Calculated properties

Formula & Symmetry & expt. & Method & Remark & Result \\
\hline
NaYbS2 & R-3m, No. 166 & - & DFT-r2SCAN & - & spin moment of Yb 0.76 μB \\
SbTeI & C2/m, No. 12 & a = 13.698, b = 4.229, c = 9.191 Å (monoclinic, single crystal, single-crystal XRD, on the paper's own axes) & AM05 & - & lattice constant a 15.479 Å; lattice constant b 4.229 Å; lattice constant c 9.839 Å; cell angle β 133.12 degrees \\
inyoite (CaB3O3(OH)5·4H2O) & - & - & HSE06+D3 & - & formation energy -1.6 eV/atom \\
MnP-type IrSi & - & volume 13.99 Å³/atom (diffraction) & optB86b-vdW & - & volume 14 Å³/atom \\
MnWO4 & P2/c, No. 13 & highest zone-centre phonon 885 cm⁻¹ (wolframite, highest Raman-active mode (Ag); infrared modes not listed, Raman spectroscopy) & HSEsol & without LO-TO splitting & highest zone-center phonon 907 cm-1 \\
CoB & Pnma, No. 62 & - & r2SCAN0 & - & magnetic moment 0.6 μB/atom \\
spinel ZnGa2O4 & Fd-3m, No. 227 & - & PBE+D3 & - & formation energy -1.8 eV/atom \\
orthorhombic ZnGeN2 & - & - & DFT-PBE & - & formation energy -0.2 eV/atom \\